Computed values

When unstrained ZnS (8-layer polytype, P63mc) is measured, the volume is 19.71 Å³/atom (diffraction).
Task: estimate the LDA result for ZnS (R3m) (+3% biaxial strain in the (0001) plane).
Answer: volume 19.5 Å³/atom

Q: What does PBEsol give for La2Ni2O3N (Fmmm, No. 69)?
A: The volume is 12.7 Å³/atom.

Q: What does rVV10 give for HfTeSe (C2/m) (at 2 GPa)?
A: The volume is 27.2 Å³/atom.

Measurements on AgCuO2 (R-3m) find a volume of 12.39 Å³/atom (diffraction).
Task: estimate the rMS-RPBEl result for AgCuO2 (Pmmm, No. 47).
Answer: volume 13.3 Å³/atom

Task: estimate the LDA result for Ca3AsF3 (P21/m).
Answer: volume 20.3 Å³/atom

Q: What does r²SCAN give for ZrTaPt (P4/nmm, No. 129)?
A: The volume is 19.0 Å³/atom.

Q: What does HSE06 give for KRbGeAs2 (Ima2, No. 46)?
A: The volume is 32.7 Å³/atom.

Task: estimate the MACE-MPA-0 (machine-learned potential) result for In5NP3As (R3m, No. 160).
Answer: volume 24.9 Å³/atom

Q: What does r²SCAN give for Na3Ag3Sb2 (R-3m, No. 166)?
A: The volume is 25.9 Å³/atom.

Task: estimate the MS0 result for GaPTe3Se (P1, No. 1).
Answer: volume 32.5 Å³/atom

Task: estimate the r²SCAN result for Rh2ZnGa (P4/mmm).
Answer: volume 13.4 Å³/atom

Q: What does PET-OMat-S (machine-learned potential) give for MgPd2In (Fm-3m, No. 225)?
A: The volume is 17.1 Å³/atom.

Task: estimate the r²SCAN result for Ti3NbMoSi3 (P4mm, No. 99).
Answer: volume 15.3 Å³/atom

When unstrained Mo (Im-3m) is measured, the volume is 15.57 Å³/atom (diffraction).
Task: estimate the EAM (force field) result for Mo (Im-3m, No. 229) (uniaxially strained by +3% along [001]).
Answer: volume 15.8 Å³/atom

Q: What does PBEsol give for ordered Mg0.25Zn0.75Se (Pmm2, No. 25)?
A: The volume is 23.3 Å³/atom.

Task: estimate the PBEsol result for Sn4PbGeSi2 (Cm, No. 8) ((001) biaxial strain, ε = +3%).
Answer: volume 30.5 Å³/atom

Q: What does GAM give for V2Al (Cmcm) (+3% biaxial strain in the (010) plane)?
A: The volume is 14.2 Å³/atom.

Q: What does PBEsol give for Lu2BiSbO6 (R3, No. 146)?
A: The volume is 15.3 Å³/atom.

Q: What does r2SCAN+D3(BJ)-ATM give for BaAgBSe3 (C2/m, No. 12) (P = 6 GPa)?
A: The volume is 22.4 Å³/atom.

Q: What does r2SCAN+SOC give for Pt2Cu2AsPS4 (Cm, No. 8) (P = 4 GPa)?
A: The volume is 16.5 Å³/atom.

Task: estimate the AM05 result for ordered Mg0.5Zn0.5S (I41/amd, No. 141).
Answer: volume 16.7 Å³/atom

Task: estimate the PET-OMAD-S (machine-learned potential) result for half-Heusler TaRuSb (uniaxially strained by +3.6% along [001]).
Answer: volume 19.3 Å³/atom

Task: estimate the r²SCAN result for Cs2AgAuTiS4 (C222) (at 1.5 GPa).
Answer: volume 26.6 Å³/atom

Q: What does HSE06 give for NbCoNiSi2 (I-4m2, No. 119) (remark: doubtful)?
A: The volume is 12.9 Å³/atom.